PBE+U gives PbNi3Mn4O12 (R-3) a total magnetic moment per atom of 0.9 μB/atom. PBE+D3(BJ) predicts that Ti2ReMoS8 (P3m1) (shear strain of +4.5% between the [11-20] and [1-100] directions) has a total magnetic moment per atom of 0.0 μB/atom. PBE predicts that TiIrAl2 (I4/mmm) has a total magnetic moment per atom of 0.3 μB/atom. r2SCAN predicts that NbWCo4 (F-43m) has a total magnetic moment per atom of 1.2 μB/atom. PBEsol predicts that an isolated sheet of Cr3S4 has a total magnetic moment per atom of 1.3 μB/atom. PBE predicts that KNaNiF4 (Fmm2) (-0.5% biaxial strain in the (001) plane) has a total magnetic moment per atom of 0.0 μB/atom. Experimentally, CoPd (phase not stated) has a saturation moment per atom of 1.16 μB. PBEsol predicts that CoPd (P-6m2) has a total magnetic moment per atom of 1.1 μB/atom. PBEsol predicts that Na2Mn2AsSb (P4mm) has a total magnetic moment per atom of 0.0 μB/atom. LDA (VWN) gives Co3Pt2 (C2/m) (on the lattice of Co3Ni2) a total magnetic moment per atom of 0.8 μB/atom. PBE+U predicts that AgGeVO5 (C2/c) has a total magnetic moment per atom of 0.0 μB/atom. r2SCAN+rVV10 gives Fe3InO6 (R3) (at the lattice parameters of Fe3GaO6) a total magnetic moment per atom of 0.5 μB/atom. PBEsol gives BFN (Ba2FeNbO6) (P4/mmm) (+1.6% (110) biaxial strain, out-of-plane dimension fixed) a total magnetic moment per atom of 0.4 μB/atom. LDA gives MgCuO2 (Cm) a total magnetic moment per atom of 0.2 μB/atom. PBEsol gives VNbO4 (Cmmm) (+2.4% biaxial strain in the (001) plane) a total magnetic moment per atom of 0.3 μB/atom. PBE+D2 gives VSi (F-43m) a total magnetic moment per atom of 0.3 μB/atom. PBE predicts that alpha-manganese sulphate ((100) plane strained biaxially by +0.75%) has a total magnetic moment per atom of 0.8 μB/atom. LDA predicts that Co2Fe (I4/mmm) has a total magnetic moment per atom of 1.9 μB/atom. PW91 gives MoRu2Co3 (P3m1) a total magnetic moment per atom of 0.5 μB/atom. AM05 predicts that potassium hexachloromolybdate(III) (K3MoCl6) (Fm-3m) has a total magnetic moment per atom of 0.3 μB/atom. PBE predicts that AgAuCo2In8 (P422) has a total magnetic moment per atom of 0.1 μB/atom. PBE gives Mn3Ni20P6 (Fm-3m) a total magnetic moment per atom of 0.5 μB/atom. As measured, HoB2 (P6/mmm) has a net moment of 3 μB/atom (in a field of 5 T, at 2 K, by magnetisation, on a single crystal). WC gives holmium diboride (HoB2) (P6/mmm) ((0001) plane strained biaxially by -1%) a total magnetic moment per atom of 1.3 μB/atom. PBE predicts that CoCuAl2 (P4/mmm) (under uniaxial strain of -1.5% in the [100] direction) has a total magnetic moment per atom of 0.1 μB/atom. PBE gives Co3InN (Pm-3m) (+2% uniaxial strain along [111]) a total magnetic moment per atom of 0.6 μB/atom. TPSS gives WMoCo6 (P4/mmm) a total magnetic moment per atom of 0.2 μB/atom. AM05 gives CoCu (P3m1) ((0001) plane strained biaxially by -1%) a total magnetic moment per atom of 0.8 μB/atom. r2SCAN predicts that Ba2FeSnO6 (P4/mmm) has a total magnetic moment per atom of 0.4 μB/atom. optB88-vdW predicts that PtPd2Co3Si3 (Amm2) has a total magnetic moment per atom of 0.1 μB/atom. As measured, unstrained CoFe (CsCl type (B2), Pm-3m) has a saturation moment per atom of 2.35 μB (atomically ordered). r2SCAN+rVV10 predicts that B2 CoFe ((001) plane strained biaxially by +2%) has a total magnetic moment per atom of 2.4 μB/atom. r2SCAN predicts that PdPtNi6 (Pmm2) (spins ferromagnetic) has a total magnetic moment per atom of 0.7 μB/atom. r2SCAN predicts that TiNiAl2 (I4/mmm) has a total magnetic moment per atom of 0.5 μB/atom. r2SCAN predicts that RbNiSn3O8 (Cm) has a total magnetic moment per atom of 0.1 μB/atom.